DFT results

Al6Ni4CoIr (space group I4mm, tetragonal)
functional: r²SCAN
cell volume per atom: 12 Å³/atom

W2ZrS5Te (space group Cm)
functional: r²SCAN+D3(BJ)
calculated minimum direct band gap: 0.455 eV

V3Te2Se2 (space group C2/m, monoclinic), NSP calculation
functional: GGA-PBEsol
density of states N(E) averaged over approximately E_F ± 0.4 eV: 0.817 states/eV per atom
total energy referenced to the ferromagnetically initialised calculation: 42.30 meV per V atom

NbTi2Sb (space group Ama2, orthorhombic), -2.25% (001) biaxial strain, out-of-plane dimension fixed
functional: WC
density of states N(E) averaged over approximately E_F ± 0.2 eV: 1.315 states/eV per atom

C2N2S (space group Cmce, orthorhombic)
functional: rVV10
cell volume per atom: 19 Å³/atom
experiment: C2N2S (Pbca): volume = 18.88 Å³/atom (diffraction)

Ru3Mo2 (space group P3m1, trigonal), 4 GPa
functional: GGA-PBEsol
density of states N(E) averaged over approximately E_F ± 0.2 eV: 0.890 states/eV per atom

MgSiAsP (space group Cc, monoclinic), ordered P1 structure with 67% unlike-atom pairs
functional: SevenNet-0 (machine-learned potential)
cell volume per atom: 23 Å³/atom

dichromium boride (space group I4/mcm, tetragonal), +1% uniaxial deformation along [001]
functional: r²SCAN
reflectance at 589 nm: 60.12 %
optical constant n at 589 nm: 3.556
extinction coefficient k at 589 nm: 3.861
optical constant n at 193 nm: 1.337
extinction coefficient k at 193 nm: 2.482

Ga4S4SeTe (space group C2/m, monoclinic), 12 GPa
functional: r²SCAN
calculated band gap: 0.0 eV

C18H16N2O4 (space group P-1, triclinic), 1.5 GPa
functional: r²SCAN+D3(BJ)
calculated minimum direct band gap: 2.749 eV

C6H2Cl2O4 (space group P21/c, monoclinic), 3 GPa
functional: PBEsol+D3(BJ)
cell volume per atom: 10 Å³/atom
experiment: C6H2Cl2O4 (P21/c) at ambient pressure: volume = 12.31 Å³/atom (100 K, diffraction)

IrFe4Ti (space group F-43m, cubic), parallel spins
functional: r²SCAN
density of states N(E) averaged over approximately E_F ± 0.2 eV: 0.847 states/eV per atom
spin polarisation near the Fermi level: -58.54 %
highest spin moment of any atom: 2.692 Bohr magnetons

Al3ZnPt4Y2 (space group P-4m2, tetragonal)
functional: SevenNet-0 (machine-learned potential)
bulk modulus K: 125 GPa

Bi2TeO6 (space group Aea2), -1.5% biaxial strain in the (001) plane
functional: GGA-PBEsol
hole effective mass (harmonic mean over directions): 2.554 mₑ
strain energy per atom: 4.605 meV/atom
average of the two in-plane principal stresses (tension taken as positive): -3.363 GPa

NbRhCo4 (space group F-43m), spins up-up-down-down
functional: GGA-PBEsol
remark: doubtful
energy referenced to the solution from a parallel initial spin alignment: 73.13 meV per Co atom

Hf5C4O (space group Immm)
functional: HSE
density of states N(E) averaged over approximately E_F ± 0.2 eV: 0.145 states/eV per atom